DFT results

- BaAgGe$_{3}$ (barium silver germanide) (I4mm, tetragonal): vdW-DF-C09 (remark: doubtful: it includes the strain energy of another functional's geometry) formation energy per atom -0.4 eV atom⁻¹
- GaGeTe (C2/m, monoclinic), uniaxial [100] strain of +1.5%: r2SCAN+rVV10 longest Ge bond length in the first coordination shell 2.490 Å, mean transverse normal strain -0.317 %
- Hf$_{3}$ScN (hafnium scandium nitride) (Cmcm, orthorhombic): PBEsol formation energy per atom -0.8 eV atom⁻¹
- CuI (copper iodide) (C2/m, monoclinic): PBEsol+D3(BJ)-ATM (remark: without LO-TO splitting) maximum zone-center phonon frequency (no LO-TO splitting) 252 cm⁻¹; vs experimental value: CuI (zinc blende (gamma), F-43m): highest zone-centre phonon 133.3 cm⁻¹ (single crystal, 10 K, first-order Raman scattering)
- intermetallic ScTiRe$_{4}$ (F$\bar{4}$3m, cubic): PET-OMat-S (machine-learned potential) polycrystalline shear modulus in the Voigt-Reuss-Hill approximation 43.98 GPa, isotropic Young's modulus in the Voigt–Reuss–Hill (VRH) scheme 124.2 GPa, elastic stiffness coefficient c$_{11}$ 263.0 GPa, elastic stiffness coefficient c$_{12}$ 218.9 GPa, elastic stiffness coefficient c$_{44}$ 69.57 GPa, Poisson's ratio ν$_{H}$ in the Hill approximation 0.411
- intermetallic NbAgIn$_{2}$ (P4/mmm, tetragonal): HSE06 wavenumber of the lowest-lying optical phonon at the Brillouin zone centre (negative if imaginary) 104.9 cm⁻¹
- intermetallic TaW$_{4}$Nb (P$\bar{3}$m1, trigonal): r²SCAN near-Fermi-level density of states (DOS, window half-width ≈ 0.2 eV) 0.427 states/eV per atom, unscreened plasma energy averaged over polarisation directions 7.171 eV, free-carrier plasma energy in the ab plane 7.220 eV, ω$_{p}$ ∥ c 7.072 eV, ⟨ρλ⟩ (orientational average) 8.972 10⁻¹⁶ Ω m², in-plane ρ$_{0}$ × λ (⊥ c) 8.947 10⁻¹⁶ Ω m²
- BaCaBeSb$_{2}$ (barium calcium beryllium antimonide) (Cmc2$_{1}$, orthorhombic), +1.6% (100) biaxial strain, out-of-plane dimension fixed: PBEsol strain-induced change in total energy 4.055 meV atom⁻¹, average in-plane stress (tensile positive) 1.358 GPa
- macedonite (PbTiO$_{3}$): GW (G0W0 from HSE06) calculated minimum direct band gap 4.464 eV
- intermetallic WRh$_{2}$Cu (I4/mmm, tetragonal): r2SCAN+SOC near-Fermi-level density of states (DOS, window half-width ≈ 0.2 eV) 0.423 states/eV per atom, avg. Fermi velocity v$_{F}$ 5.720 10⁵ m/s
- intermetallic Zr$_{5}$V (C2/m, monoclinic): MACE-MPA-0 (machine-learned potential) incompressibility 85 GPa
- CaMnSi$_{2}$O$_{6}$ (R$\bar{3}$, rhombohedral), -3% strain along [11$\bar{2}$0], no Poisson relaxation: HSE06 calculated electronic band gap 3.2 eV